Calculations on rhombohedral KYS₂(112̄0) [R3̄m] (t_film = 8.1 Å) with r²SCAN yield a surface formation energy of 0.74 J/m2.
With PBE+U, we obtain for petedunnite (CaZnSi2O6) [C2/c] an atomic volume of 11.4 Å³ per atom. Experimentally, CaZnSi2O6 (C2/c) has a volume of 11.10 Å³/atom (298 K, diffraction).